Compound; Space group; Functional; Energy of formation [eV per atom]; measured
cubic CsCuSO4; No. 216; DFT (r2SCAN); -1.44; -
HfB; C2/m; DFT (PBE); -0.73; HfB (phase not stated): formation enthalpy = -47 kcal/mol (298 K)
tetragonal YAsTe; No. 129; DFT (r2SCAN); -1.31; -
cubic ScRh4Zn3; No. 229; DFT (r2SCAN); -0.64; -
rhombohedral Gd2CO; No. 166; DFT (PBE); -1.62; -
Li5SiN3; Imm2; DFT (r2SCAN); -0.86; -
orthorhombic chromium sulfide chloride; No. 59; DFT (PBE); -0.94; -
hexagonal NaRh6As4; No. 187; DFT (r2SCAN); -0.58; -
C16 Zr2Ni; -; r2SCAN+rVV10; -0.30; formation enthalpy = -93.5 kJ/mol (by direct synthesis calorimetry)
trigonal CsBiTe2; No. 164; r2SCAN+rVV10; -0.73; -
rhombohedral MgZn2W3O12; No. 160; DFT (PBE); -2.12; -
cubic Co2ZrTl; No. 225; DFT (r2SCAN); -0.05; -